{"compound": "Ni3Zn", "space_group": "#221", "method": "DFT (r2SCAN)", "density [g/cm³]": 9.097, "mean distance to the nearest neighbour [Å]": 2.498, "lattice constant a [Å]": 3.532, "mean distance from the Zn site to its 12 nearest neighbours [Å]": 2.498}
{"compound": "YSc2InP", "space_group": "#123", "method": "hybrid DFT (HSE06)", "density of states within about 0.4 eV of the Fermi level [states/eV per atom]": 0.383, "highest zone-centre vibration of the computed cell [cm⁻¹]": 493.7}
{"compound": "Ag3CuIn2", "space_group": "#6", "system": "+1.5% shear, axes [001] and [010]", "method": "HISS", "density of states within about 0.2 eV of the Fermi level [states/eV per atom]": 0.218, "energy relative to the unstrained cell [meV/atom]": 0.503, "shear stress [GPa]": 0.533}
{"compound": "Ca2HfZrAs4", "space_group": "P2/m", "method": "PET-OMat-S (machine-learned potential)", "formation energy [eV/atom]": -1.2}
{"compound": "RhCu2", "space_group": "#227", "method": "LDA+SOC", "magnetic moment [μB/atom]": 0.2}
{"compound": "NbCu3", "space_group": "P4/mmm", "method": "WC", "density of states within about 0.2 eV of the Fermi level [states/eV per atom]": 0.514, "mean Fermi velocity [10⁵ m/s]": 5.412}
{"compound": "C3ClN", "space_group": "#11", "method": "vdW-DF3-opt1", "remark": "without LO-TO splitting", "highest zone-center phonon [cm-1]": 2287}
{"compound": "ZrPt2O6", "space_group": "#162", "method": "DFT (PBEsol)", "formation energy [eV/atom]": -1.5}
{"compound": "Tl2PdCl3Br", "space_group": "#38", "method": "DFT (PBEsol)", "volume [Å³/atom]": 30}
{"compound": "SrZnAgSn2", "space_group": "#119", "method": "PET-OMat-S (machine-learned potential)", "remark": "without LO-TO splitting", "highest zone-center phonon [cm-1]": 166}
{"compound": "B5N2P2As", "space_group": "#119", "system": "-3% axial strain in the [001] direction", "method": "DFT (r2SCAN)", "remark": "without LO-TO splitting", "highest zone-center phonon [cm-1]": 954}
{"compound": "AgAlO2", "space_group": "#194", "method": "DFT (r2SCAN)", "remark": "without LO-TO splitting", "highest zone-center phonon [cm-1]": 807, "experiment": "AgAlO2 (3-layer polytype, R-3m): highest zone-centre phonon 711 cm⁻¹ (powder, Raman)"}
{"compound": "Ti2AuC", "space_group": "#160", "method": "PET-OMAD-S (machine-learned potential)", "shear modulus (Hill average) [GPa]": 59.67, "Young's modulus (Hill average) [GPa]": 159.1, "elastic constant C11 [GPa]": 243.5, "elastic constant C12 [GPa]": 108.1, "elastic constant C13 [GPa]": 115.2, "elastic constant C33 [GPa]": 265.3}
{"compound": "Y3Al4Ge2", "space_group": "#189", "method": "AM05", "volume [Å³/atom]": 20}
{"compound": "Ta3Cd", "space_group": "#65", "method": "hybrid DFT (HSE06)", "density of states within about 0.2 eV of the Fermi level [states/eV per atom]": 0.706, "mean Fermi velocity [10⁵ m/s]": 5.082}
{"compound": "PbGe2Te3", "space_group": "#8", "system": "(001) biaxial strain, ε = +2%", "method": "DD-r²SCANH", "calculated smallest direct gap [eV]": 1.205}
{"compound": "CsRbPtH2", "space_group": "R3m", "method": "DFT (PBEsol)", "elastic constant C33 [GPa]": 22.93, "elastic constant C44 [GPa]": 4.29, "Poisson's ratio (Hill average)": 0.343, "longitudinal speed of sound in a polycrystal [km/s]": 2.078, "transverse speed of sound in a polycrystal [km/s]": 1.015, "elastic Debye temperature [K]": 110.4}
{"compound": "Li2MgPbSe3S", "space_group": "#1", "method": "DFT (LDA)", "hole mass (harmonic mean over directions) [m_e]": 0.482}
{"compound": "LaIrZn", "space_group": "P-6m2", "system": "+2.4% uniaxial strain along [1-100], other dimensions held", "method": "hybrid DFT (HSE06)", "lowest optical phonon at the zone centre (negative if imaginary) [cm⁻¹]": 60.44}
{"compound": "cubic Laves phase TaCr2", "system": "(111) biaxial strain, ε = +2.25%", "method": "hybrid DFT (HSE06)", "calculated band gap [eV]": 0.0}
{"compound": "MgCd2HgTe4", "space_group": "#111", "system": "pressurized to 3 GPa", "method": "MACE-MPA-0 (machine-learned potential)", "volume [Å³/atom]": 34}
{"compound": "BiOF", "space_group": "#166", "method": "HSE06+BSE", "binding energy of the lowest direct exciton [eV]": 0.435, "refractive index at 589 nm with excitons": 2.327, "experiment": "BiOF (zavaritskite, P4/nmm): refractive index 2.213 (at 589 nm)"}
{"compound": "Zn5S3SeTe", "space_group": "#160", "method": "DFT (r2SCAN)", "calculated smallest direct gap [eV]": 0.748}
{"compound": "TaW2VP4", "space_group": "#187", "method": "PET-OMat-S (machine-learned potential)", "remark": "without LO-TO splitting", "highest zone-center phonon [cm-1]": 420}
{"compound": "cubic perovskite BaFeO3", "system": "pressurized to 3 GPa", "method": "PET-OMat-S (machine-learned potential)", "lowest optical phonon at the zone centre (negative if imaginary) [cm⁻¹]": 175.0}
{"compound": "SrPdSb", "space_group": "P63/mmc", "method": "DFT (PBEsol)", "remark": "without LO-TO splitting", "highest zone-center phonon [cm-1]": 205}
{"compound": "NbTaWMo", "space_group": "Pmmm", "method": "hybrid DFT (HSE06)", "calculated band gap [eV]": 0.0}
{"compound": "Sn4Te5S", "space_group": "C2/m", "method": "r²SCAN+rVV10", "volume [Å³/atom]": 30}
{"compound": "MnCoB", "space_group": "#46", "method": "DFT (r2SCAN)", "formation energy [eV/atom]": -0.3}
{"compound": "CdZn2S3", "space_group": "#119", "system": "+2.25% equibiaxial strain in (001), other strain components zero", "method": "DFT (LDA)", "hole mass (harmonic mean over directions) [m_e]": 0.308, "energy relative to the unstrained cell [meV/atom]": 10.24, "mean in-plane stress, positive in tension [GPa]": 3.378}
{"compound": "Ir4Co", "space_group": "#166", "method": "PBEsol+SOC", "density of states within about 0.2 eV of the Fermi level [states/eV per atom]": 1.034, "largest spin moment on one atom [μB]": 1.536, "largest orbital moment on one atom, in size [μB]": 0.092}
{"compound": "LaLu2F3At6", "space_group": "#8", "method": "BEEF-vdW", "formation energy [eV/atom]": -2.3}